Compound  Space group  Case  Method  Remark  Highest phonon wavenumber at q = 0 (without LO–TO splitting) [1/cm]  observed
Mg4PbSeTe4  I4/mmm, No. 139  under 4 GPa pressure  r2SCAN  without LO-TO splitting  242  -
Bi3S3O2  I4/mmm, No. 139  -1.5% uniaxial strain parallel to [100]  PET-OMAD-S+D3(BJ) (machine-learned potential)  without LO-TO splitting  527  -
LiO  P42/mnm, No. 136  under 5 GPa pressure  PBEsol  without LO-TO splitting  889  LiO (P63/mmc) at ambient pressure: highest zone-centre phonon = 788 cm⁻¹ (powder, Raman)
Ag2Mg2Ca  I4/mmm, No. 139  -  PET-MAD-S 1.6 (machine-learned potential)  without LO-TO splitting  282  -
Be2SeTe  I-42d, No. 122  -  vdW-DF-cx  without LO-TO splitting  565  -
Al3InS4  P63mc, No. 186  -  r2SCAN+D3(BJ)  without LO-TO splitting  491  -
Ti2PtHfS8  P3m1, No. 156  -  r2SCAN+rVV10  without LO-TO splitting  375  -
Al3Cu2  P-3m1, No. 164  -  PET-MAD-S 1.6 (machine-learned potential)  without LO-TO splitting  360  -
YScAu2Ga2  P-3m1  -  PBEsol  without LO-TO splitting  226  -
Ti2PdNi3Al2  P-4m2  +4.5% shear strain between [001] and [100]  r2SCAN  without LO-TO splitting  364  -
AlPd7  Fm-3m, No. 225  -  EAM (force field)  without LO-TO splitting  289  -
Zn3CdS3Te  P3m1, No. 156  [1-100] axis strained by +1.5%, remaining dimensions unchanged  HSE06  without LO-TO splitting  327  -
Al2Ga2N3P  P3m1, No. 156  -  PET-OMat-S (machine-learned potential)  without LO-TO splitting  704  -
Sr3Na3AsSb2  P-62m, No. 189  under 1.5 GPa pressure  PBEsol  without LO-TO splitting  215  -
TiAlH6  R-3  -  PET-OMat-S (machine-learned potential)  doubtful: it relaxed to a cell whose proportions differ from the given one's by over 8%; without LO-TO splitting  1833  -
Pt2S3Se  Pm, No. 6  -  rVV10  without LO-TO splitting  315  -
Ca6Se3O2  C2/m, No. 12  biaxially strained by +0.5% in the (001) plane  PET-MAD-S 1.6 (machine-learned potential)  without LO-TO splitting  307  -
Ni3Ti5  P4/mmm, No. 123  -  PBEsol  without LO-TO splitting  303  -
HfZrGe2O8  Cm  -  PBEsol  without LO-TO splitting  776  -
Co2SbAsS2  P21  +3% uniaxial strain along [001]  HSE06  without LO-TO splitting  394  -
D022 TaPd3  I4/mmm  -  LDA  without LO-TO splitting  225  -
Al5InAs3Sb3  P3m1, No. 156  -  HSE06  without LO-TO splitting  375  -
clausthalite (PbSe)  -  -3.6% uniaxial strain parallel to [111]  GFN1-xTB (tight binding)  without LO-TO splitting  34  unstrained PbSe (Fm-3m): zone-centre TO phonon = 5.4 meV, or 43.6 cm⁻¹ (far-infrared reflection)
Ge5Si3  Cm  -  r2SCAN  without LO-TO splitting  410  -